DFT results

With a Pourbaix diagram (r2SCAN, with tabulated energies of ions and oxides), we obtain for Fe24AsSe3S20 (Cmm2, no. 35) a highest atomic fraction in aqueous or gaseous species (excluding O and H atoms) at pH 0 over the potential range −0.2 to 0.2 V of 98 %, a V(O-containing solid products)/V(parent) at maximum ΔG_pbx over −0.2 to 0.2 V, pH 0 of 0.00 and a max. ΔG_pbx (pH 0, −0.2 to 0.2 V) of 0.45 eV atom⁻¹.
Calculations on trogtalite (CoSe2) with a Pourbaix diagram (r2SCAN, with tabulated energies of ions and oxides) yield a highest atomic fraction in aqueous or gaseous species (excluding O and H atoms) at pH 0 over the potential range −0.2 to 0.2 V of 100 %, a V(O-containing solid products)/V(parent) at maximum ΔG_pbx over −0.2 to 0.2 V, pH 0 of 0.00 and a max. ΔG_pbx (pH 0, −0.2 to 0.2 V) of 0.23 eV atom⁻¹.